trigonal GaIn2PAs2 (P3m1) (on the lattice of In2GaPSb2) was studied in SCAN+rVV10, where its computed band gap equals 0.00 eV.
Within MN15, rhombohedral Sr2NaO6I (R-3) is found to have a computed band gap of 6.64 eV.
Within PBEsol+DMFT, orthorhombic Al3Ti (Pmmm) is found to have a computed band gap of 0.00 eV. When Al3Ti (phase not stated) is measured, the band gap is 0 eV (metallic, no gap).
tetragonal ordered RuGe0.5Sn0.5 (P4/mmm) was studied in SCAN+rVV10, where its computed band gap equals 0.00 eV.
monoclinic ordered Sr0.5Ca0.5YAu2Zn2 (C2/m) (+2.4% biaxial strain in the (001) plane, other dimensions held) was studied in HISS, where its computed band gap equals 0.00 eV.
mazorite (Ba3P2O8) (+2.25% shear strain between [1-100] and [11-20]) was studied in GLLB-SC, where its computed band gap equals 9.37 eV.
Within HSE, orthorhombic AlGa3NAs3 (Pmm2) is found to have a computed band gap of 0.00 eV.
cubic ZrLu3 (Pm-3m) was studied in HSE, where its computed band gap equals 0.00 eV.
Within HSE12+SOC, cubic GeC7 (P-43m) is found to have a computed band gap of 3.83 eV.
Within HSE, hexagonal Al2V (P6/mmm) is found to have a computed band gap of 0.00 eV.
LaSc5O9 (Cm) was studied in optB86b-vdW, where its computed band gap equals 3.13 eV.
rhombohedral SnPbO3 (R-3) (at 6 GPa) was studied in DFT-LDA, where its computed band gap equals 2.46 eV. When SnPbO3 (Fd-3m) at ambient pressure is measured, the band gap is 2.8 eV (powder, UV-vis diffuse reflectance).
tetragonal Ni2PdHfGe2 (P4mm) (+1% biaxial strain in the (001) plane) was studied in HSE, where its computed band gap equals 0.00 eV.
Within AM05, CdPb2SnTe4 (P2/m) (on the lattice of MgPb2SnTe4) is found to have a computed band gap of 0.00 eV.
rhombohedral ordered Sn0.25Si0.75 (R3m) was studied in r2SCAN50, where its computed band gap equals 2.50 eV.
Within GGA-PBEsol, orthorhombic VHf3Si4 (Pmmm) (on the lattice of Ti3VSi4) is found to have a computed band gap of 0.00 eV.
Within HSE, tetragonal Cu5Ag (P4/mmm) (-1.5% uniaxial strain along [110]) is found to have a computed band gap of 0.00 eV.
tetragonal B7NP6 (I-4m2) was studied in GFN1-xTB (tight binding), where its computed band gap equals 2.10 eV.
Si7C (I-42m) (at 2.5 GPa) was studied in HSE, where its computed band gap equals 0.96 eV.
orthorhombic PdK2S2 (Cmc21) was studied in HSE, where its computed band gap equals 2.30 eV.
Within LDA (VWN), Hf2ZnNi3Al2 (P-4m2) is found to have a computed band gap of 0.00 eV.
Within r2SCAN-L, orthorhombic Pt2Ta (Immm) is found to have a computed band gap of 0.00 eV.
rhombohedral NaS (R3m) was studied in GW (G0W0 from HSE06), where its computed band gap equals 3.59 eV.
TiIrCu (I4mm) (on the lattice of TiNiCu) was studied in HSE, where its computed band gap equals 0.00 eV.
trigonal Se (P3121) (+1.12% shear strain between [0001] and [1-100]) was studied in r2SCAN-L, where its computed band gap equals 1.02 eV. When unstrained Se (hexagonal selenium, P3121) is measured, the band gap is 1.8 eV (quoted experimental value).
Within DFT-LDA, CuInO2 (C2/m) is found to have a computed band gap of 0.57 eV.
Within r2SCANh, Ba2MgS2Br2 (I4/mmm) (+1% biaxial strain in the (100) plane) is found to have a computed band gap of 3.49 eV.
A15 InNb3 (at 6 GPa) was studied in HSE, where its computed band gap equals 0.00 eV. Measurements on InNb3 (Pm-3n) at ambient pressure find a band gap of 0 eV (a metal, no gap).
cubic ordered In0.25Al0.75Sb (P-43m) (at 3 GPa) was studied in HSE, where its computed band gap equals 1.48 eV.
tetragonal AlIn6P7 (I-4m2) was studied in SOGGA11, where its computed band gap equals 0.77 eV.
Within DD-RSH-CAM, orthorhombic CuMgAgS2 (Pccm) (at 1.5 GPa) is found to have a computed band gap of 3.28 eV.
Within r2SCAN-L, orthorhombic ordered In0.5Al0.5As0.5Sb0.5 (Pmm2) (at 0.5 GPa) is found to have a computed band gap of 0.47 eV.